DFT results

rhombohedral Si3Te4 (space group R-3m, rhombohedral) | rev-vdW-DF2 | density: 5.470 g/cm³ | mean distance to the nearest neighbour: 2.767 Å | lattice constant a: 3.922 Å | lattice constant c: 40.65 Å | mean distance from the Si site to its 6 nearest neighbours: 2.841 Å
CaAg2S2 (space group P-3m1) | PBEsol (remark: without LO-TO splitting) | highest zone-center phonon: 259 cm-1
monoclinic CuScAlSe2Te2 (space group C2, monoclinic) | r2SCAN | mean distance from the Cu site to its 4 nearest neighbours: 2.485 Å
orthorhombic VNb2TaSi4 (space group Pmmm, orthorhombic), P = 12 GPa | r2SCAN | volume: 14.1 Å³/atom
tetragonal UPt2Si2 (space group I4/mmm, tetragonal) | PBEsol+SOC | largest spin moment on one atom: 1.692 μB | largest orbital moment on one atom, in size: 2.162 μB [experiment: UPt2Si2 (tetragonal CaBe2Ge2-type, P4/nmm): ordered moment = 1.93 μB (single crystal, for U, 2.3 K, unpolarized neutron diffraction)]
monoclinic Co3CuNi4 (space group Cm, monoclinic), (001) plane strained biaxially by +3% | r2SCAN | longest distance from Co to its first shell of neighbours: 2.572 Å | strain normal to the (001) plane: -1.888 %
orthorhombic CO2 (space group Pbcn, orthorhombic), P = 8 GPa | r2SCAN+D3(BJ)-ATM | calculated smallest direct gap: 7.646 eV
BaRa2Al3Si3H3 (space group R3) | PBEsol | volume: 21.2 Å³/atom
orthorhombic TaTi3C2Ge2 (space group Pmm2, orthorhombic) | PBEsol | reflectance at 589 nm: 49.39 % | refractive index at 589 nm: 3.806 | extinction coefficient at 589 nm: 2.642 | refractive index at 193 nm: 1.581 | extinction coefficient at 193 nm: 2.540
trigonal InGaTe2 (space group P3m1, trigonal) | MACE-MPA-0+D3(BJ) (machine-learned potential) | bulk modulus: 23 GPa
tetragonal Cu4PtAl5 (space group P4/mmm, tetragonal) | PBEsol | density of states within about 0.2 eV of the Fermi level: 0.246 states/eV per atom
tetragonal C12H36Br2P4Tc (space group I-42m, tetragonal), P = 3 GPa | rVV10 | magnetic moment: 0.02 μB/atom